Simulation summary

Formula & Symmetry & Case & Method & Volume per atom [Å3/atom] & observed \\
\hline
diamond cubic silicon & Fd$\bar{3}$m & - & GFN1-xTB (tight binding) & 22.0 & volume = 20.02 Å³/atom (diffraction) \\
ordered AlAs$_{0.5}$Sb$_{0.5}$ & P$\bar{4}$m2 & biaxial ε$_{∥}$ = -2%, (001) plane & PBEsol+SOC & 25.5 & - \\
RuCu$_{2}$Al & P$\bar{3}$m1 & - & RPBE & 13.6 & - \\
Al3BN2P2 & P-4m2 & +2.4% uniaxial strain along [001] & r²SCAN & 13.0 & - \\
AlBN$_{2}$ & P3m1 & - & PBEsol & 8.2 & - \\
antifluorite sodium telluride & - & at a pressure of 1.5 GPa & PET-OMAD-S (machine-learned potential) & 29.7 & Na2Te (Fm-3m) at ambient pressure: volume = 32.42 Å³/atom (diffraction) \\
RuRhAgTi & F-43m & - & r²SCAN & 14.9 & - \\
hexagonal sodium antimonide & P6$_{3}$/mmc & biaxial ε$_{∥}$ = -1%, (0001) plane & PET-OMat-S (machine-learned potential) & 29.4 & unstrained Na3Sb (P63/mmc): volume = 29.48 Å³/atom (diffraction) \\
CaAuAs & F$\bar{4}$3m & - & PET-OMAD-S (machine-learned potential) & 22.7 & - \\
ordered Mg$_{0.5}$Zn$_{0.5}$Se & R3m & - & PBEsol & 24.2 & - \\
cubic potassium antimonide & - & - & PET-OMAD-S (machine-learned potential) & 36.8 & volume = 38.29 Å³/atom (diffraction) \\
hexagonal WC & P-6m2 & -2.4% uniaxial strain along [0001] & PBE & 10.3 & unstrained WC (P-6m2): volume = 10.38 Å³/atom (300 K, diffraction) \\
AlCu & P4/nmm & - & rev-vdW-DF2 & 13.6 & AlCu (C2/m): volume = 14.03 Å³/atom (diffraction) \\
tantalum monoxide (TaO) & Pm$\bar{3}$m & - & SCAN & 12.3 & TaO (Fm-3m): volume = 10.81 Å³/atom (diffraction) \\
RbO3Cl & R3m & - & r²SCAN & 17.1 & volume = 17.51 Å³/atom (diffraction) \\
ZrPt3 & P63/mmc & - & PET-OMat-S (machine-learned potential) & 16.6 & ZrPt3 (Pm-3m): volume = 15.88 Å³/atom (diffraction) \\
gamma-TiCu & P4/nmm & at 1.5 GPa & PBEsol & 13.7 & TiCu (P4/nmm) at ambient pressure: volume = 14.22 Å³/atom (diffraction) \\
HfZrGeSi & P4/mmm & - & PBEsol & 19.2 & - \\
rhombohedral antimony & - & biaxial ε$_{∥}$ = +2%, (10$\bar{1}$0) plane & PBEsol & 30.5 & unstrained Sb (R-3m): volume = 30.20 Å³/atom (diffraction) \\
BeZnS$_{2}$ & P3m1 & uniaxially strained by +2% along [0001] & PBEsol & 16.8 & - \\
ZnO & F-43m & +1.5% biaxial strain in the (001) plane & optB88-vdW & 12.3 & unstrained ZnO (P63mc): volume = 11.80 Å³/atom (diffraction) \\
antifluorite lithium oxide & - & - & PBE & 8.4 & volume = 8.26 Å³/atom (diffraction) \\
AlBP$_{2}$ & R3m & uniaxially strained by -1% along [11$\bar{2}$0] & PET-OMat-S (machine-learned potential) & 16.1 & - \\
HfW$_{3}$Al$_{2}$C$_{2}$ & P3m1 & - & revPBE & 14.2 & - \\